## GeSi3 (space group P-4m2), -4.5% biaxial strain in the (001) plane
DFT-PBE results
remark: without LO-TO splitting
highest Γ-point phonon frequency: 501 1/cm
experimental value: Si0.75Ge0.25 (diamond-type random alloy, Fd-3m): highest zone-centre phonon = 502 cm⁻¹ (film, 300 K, Raman scattering)